DFT results

Pb2SbBr (space group R-3m) by PET-OMAD-S (machine-learned potential) => V/N 32.4 Å^3/atom
orthorhombic Ag$_3$Sb (space group Pmmn), +2.25% biaxial strain parallel to (010) by DFT (PBEsol) => V/N 19.1 Å^3/atom; vs experiment: unstrained Ag3Sb (Pmmn): volume = 19.03 Å³/atom (diffraction)
tetragonal titanium diselenide (TiSe$_2$) (space group I4$_1$/amd) by r2SCAN+D3(BJ)-ATM => average DOS within approximately ±0.2 eV of the Fermi level 0.263 states/eV per atom
tetragonal ZrInAl$_2$ (space group P4/mmm) by DFT (PBEsol) => C33 168.8 GPa, C44 54.78 GPa, orientationally averaged unscreened plasma frequency 6.385 eV, in-plane Drude plasma frequency 6.292 eV, unscreened plasma frequency along c 6.567 eV, product of resistivity and electron mean free path, averaged over directions 9.651 10⁻¹⁶ Ω m²
Zr6FeIn2 (space group P-62m) by SevenNet-l3i5 (machine-learned potential) => C44 29.33 GPa, VRH Poisson's ratio 0.382, longitudinal acoustic velocity (polycrystalline average) 4.446 km s⁻¹, polycrystalline transverse sound velocity 1.940 km s⁻¹, elastic Debye temperature θ$_D$ 234.0 K
rhombohedral MgY$_2$Se$_4$ (space group R-3m) by r2SCAN+rVV10 (remark: doubtful: it includes the strain energy of another functional's geometry) => formation enthalpy -1.65 eV/atom
SnGe (space group C2/m), at 4 GPa by r2SCAN+rVV10 => V/N 26.7 Å^3/atom
monoclinic In$_3$GaTe$_2$S$_2$ (space group Cm) by rVV10 (remark: doubtful: the gap is so narrow that the bands may be inverted) => average electron effective mass 0.12 m_e